Simulation summary

GaAlO3, thin film exposing the (0001) face, thickness of about 9 Å, with substitution of the outermost Ga by Sc
functional: BLYP
electron affinity: 1.27 eV

c-BP, (110) surface, 11.2 Å thin film
functional: GGA-PBE
electron affinity: 5.31 eV

KNO3-III, (11-20) surface, 5.5 Å thin film
functional: r²SCAN
electron affinity: 2.54 eV

HfPtS4 [No. 10], 2D sheet, 3L
functional: HSE
remark: doubtful: the cells may differ in a second way, such as a distortion that only some of them made, so their differences needn't come from the stated change
electron affinity: 4.95 eV

β-Sn3N4 [No. 176], (0001) surface, 6.9 Å thin film
functional: GGA-PBEsol
electron affinity: 5.56 eV

In3Ga2P3As2 [No. 44], (010) surface, 4.1 Å thin film
functional: GGA-PBEsol
electron affinity: 3.89 eV

MgZrSb2 [R-3m], (11-20) surface, 4.0 Å film
functional: GGA-PBE
electron affinity: 4.00 eV

wurtzite GaN [No. 186], (10-10) surface, 8.4 Å thin film
functional: GGA-PBE
electron affinity: 4.16 eV
lab value: electron affinity = 4.06 eV ((10-10) face, scanning tunnelling spectroscopy in vacuum)

wurtzite InAs, (11-20) surface, 4.3 Å thin film
functional: LDA
electron affinity: 3.82 eV
lab value: InAs (F-43m): electron affinity = 4.9 eV

BaSnS2 [No. 14], (010) surface, 18.7 Å thin film
functional: GGA-PBE
electron affinity: 2.12 eV

In3GaSe4 [No. 8], 2D sheet, 1-layer slab
functional: PBEsol+D3
remark: doubtful
electron affinity: 4.49 eV

24H-CdI2 [P3m1], sheet, 3 layers
functional: SCAN
electron affinity: 3.87 eV

epsilon-InSe, 2D sheet, 2L
functional: r²SCAN+rVV10
electron affinity: 4.51 eV
lab value: InSe (layered, R3m): electron affinity = 4.45 eV (few layers)

ZnSiN2 [No. 160], (11-20) surface, 6.2 Å thin film
functional: HSE06@PBE
electron affinity: 3.90 eV

orthorhombic GeS, 2D sheet, 3L
functional: PBE0@PBE
electron affinity: 2.98 eV
lab value: GeS (Pnma): electron affinity = 4.11 eV (photoemission ionisation energy minus band gap)

Sc3InAlN5 [No. 44], (010) surface, 6.7 Å thin film
functional: vdW-DF
electron affinity: 2.90 eV

AgBiAsI [No. 160], (11-20) surface, 10.4 Å thin film
functional: PBE+D3(BJ)
remark: doubtful: the cells may differ in a second way, such as a distortion that only some of them made, so their differences needn't come from the stated change
electron affinity: 4.33 eV

orthorhombic Bi2Se3 [No. 62], (100) surface, 17.5 Å thin film
functional: optB86b-vdW
electron affinity: 4.58 eV

Ba2Si [No. 225], (111) surface, 18.5 Å thin film
functional: GGA-PBEsol
electron affinity: 1.82 eV

WSeS, 2D sheet
functional: GGA-PBEsol
remark: doubtful
electron affinity: 3.47 eV

SnPb2Mg3Se6 [C2/m], (010) surface, 18.5 Å film
functional: revTPSS
electron affinity: 3.50 eV

SiSSe [No. 156], 2D sheet, 2L
functional: r²SCAN+D3(BJ)
remark: doubtful
electron affinity: 5.42 eV

K2S3 [No. 36], (100) surface, 7.3 Å thin film
functional: GGA-PBE
electron affinity: 2.99 eV

Sr2Ca2SiGe [No. 31], (100) surface, 9.8 Å thin film
functional: r²SCAN+rVV10
electron affinity: 2.60 eV

Hf2ZrSe6 [P-31m], sheet, 1 layer
functional: LDA
electron affinity: 5.33 eV

CaMgH4 [No. 11], (001) surface, 12.0 Å thin film
functional: HSE06@PBE
electron affinity: 1.62 eV

MnHgSSe [No. 156], (11-20) surface, 8.3 Å thin film
functional: GGA-PBE
electron affinity: 4.60 eV

GaAl5N6 [No. 157], (10-10) surface, 9.4 Å thin film
functional: GGA-PBE
electron affinity: 3.08 eV

LaYO3 [No. 156], (11-20) surface, 9.5 Å thin film
functional: GGA-PBE
electron affinity: 1.34 eV

zinc-blende SiGe, (110) surface, slab thickness 11.8 Å, H-passivated
functional: HSE06@PBE
electron affinity: 3.22 eV

SnGe2SSe2 [No. 156], (11-20) surface, 4.0 Å thin film
functional: HSE03
electron affinity: 3.67 eV

A-type Y2O3 [No. 164], (0001) surface, 5.8 Å thin film
functional: GGA-PBEsol
electron affinity: 2.49 eV
lab value: Y2O3 (Ia-3): electron affinity = 1.84 eV